* cadmium mercury zinc telluride CdHgZnTe3 (#44), neutral Te(i) defect, supercell size: 30 atoms, reference: pure elements: DFT (PBE) formation energy 1.5 eV
* scandium gold germanide ScAuGe (#216): hybrid DFT (HSE06) calculated band gap 0.5 eV
* ordered ZrVGe0.5Si0.5 (#99), neutral Ge(Zr) defect (5-fold site), periodic cell with 24 atoms: DFT (PBEsol) density of states within about 0.4 eV of the Fermi level 0.587 states/eV per atom
* zirconium sulfide ZrS2 (#186), nanosheet, 2L: PBE+D3(BJ) mean distance to the nearest neighbour 2.560 Å, height between the outermost atoms 8.739 Å, mean spacing of the layers 5.820 Å
* magnesium telluride MgTe (#216), (110)-oriented surface, film 11.5 angstroms in thickness: HSE06@PBE calculated smallest direct gap 3.206 eV [lab value: bulk MgTe (F-43m): band gap 3.5 eV (quoted in the Experimental column of Table 1)]
* alpha-PbO2-type GeO2 (001) surface (#60), film 7.2 angstroms in thickness: RPBE electron affinity 5.1 eV
* ordered Sn0.5Si0.5 (#160): PET-OMat-S (machine-learned potential) formation energy 0.2 eV per atom
* Cs2SeBr6 (#225), Ba(Cs) defect, sublattice concentration 1/8: DFT (PBEsol) calculated widest gap near the Fermi level 1.582 eV, calculated gap between filled and empty levels 0.000 eV